Q: What does EAM (force field) give for rhombohedral Mo2Co3 [R-3m, #166]?
A: The shear modulus (Hill average) is 51.82 GPa, the Young's modulus (Hill average) is 140.3 GPa, the elastic constant C11 is 266.6 GPa, the elastic constant C12 is 118.8 GPa, the elastic constant C13 is 95.59 GPa and the elastic constant C33 is 287.1 GPa.

Q: What does PBEsol give for cubic Rb3SbTe4 [I-43m, #217]?
A: The formation energy is -0.62 eV per atom.

Task: estimate the PET-OMAD-S (machine-learned potential) result for Ga2AlNAs2 [P-3m1].
Answer: volume 15.3 Å³ per atom

Q: What does r2SCAN give for orthorhombic ordered Ta0.5Nb0.5As [Imm2, #44] (remark: without LO-TO splitting)?
A: The highest zone-center phonon is 266 cm⁻¹.

Task: estimate the SevenNet-l3i5 (machine-learned potential) result for Ca2CeIn9 [I4/mmm].
Answer: elastic constant C44 15.21 GPa, Poisson's ratio (Hill average) 0.349, longitudinal speed of sound in a polycrystal 2.866 km/s, transverse speed of sound in a polycrystal 1.381 km/s and elastic Debye temperature 155.4 K

Q: What does EAM (force field) give for Ta5Ti3 [Im-3m]?
A: The volume is 17.9 Å³ per atom.

Q: What does AM05 give for cubic ZnTiF6 [Fm-3m, #225] (at 16 GPa)?
A: The volume is 13.0 Å³ per atom.

Task: estimate the PET-MAD-S 1.6 (machine-learned potential) result for CrB-type VB.
Answer: formation energy -0.92 eV per atom
Measurements on VB (Cmcm) find a formation enthalpy of -138.49 kJ/mol (298 K).

Q: What does r2SCAN give for orthorhombic AgAlS2 [Pna21, #33] (+3% uniaxial deformation along [001])?
A: The electron effective mass is 0.24 electron masses.

Task: estimate the DD-r2SCANH result for triclinic C6H12N2O8 [P-1, #2].
Answer: theoretical smallest direct gap 8.052 eV

Q: What does PBEsol+SOC give for monoclinic PdTe5 [C2/m, #12] (under biaxial strain of -1% in the (001) plane)?
A: The density of states within about 0.2 eV of the Fermi level is 0.220 states/eV per atom.

Q: What does r2SCAN give for orthorhombic Y4AsP2Sb [Imma, #74] (Imma-ordered, unlike-pair fraction 46%)?
A: The theoretical band gap is 0.00 eV.

Task: estimate the HSE06+D3 result for monoclinic N [C2/c, #15] (at 4 GPa).
Answer: theoretical band gap 8.87 eV
In experiments on N2 (Pa-3), the optical gap is 8.5 eV (film, 6 K, VUV absorption).

Q: What does PET-OMAD-S (machine-learned potential) give for hexagonal BaAu2Si [P63/mmc, #194]?
A: The volume is 24.1 Å³ per atom.

Q: What does r2SCAN give for tetragonal Ti6MoFe [I4/mmm, #139] (under uniaxial strain of +2.25% in the [001] direction, other dimensions fixed)?
A: The density of states within about 0.2 eV of the Fermi level is 1.244 states/eV per atom, the energy relative to the unstrained cell is 3.617 meV/atom and the uniaxial stress, positive in tension is 4.061 GPa.

Task: estimate the LDA result for orthorhombic HfSi3C4 [Amm2, #38] (Imm2-ordered, unlike-pair fraction 42%).
Answer: theoretical band gap 0.91 eV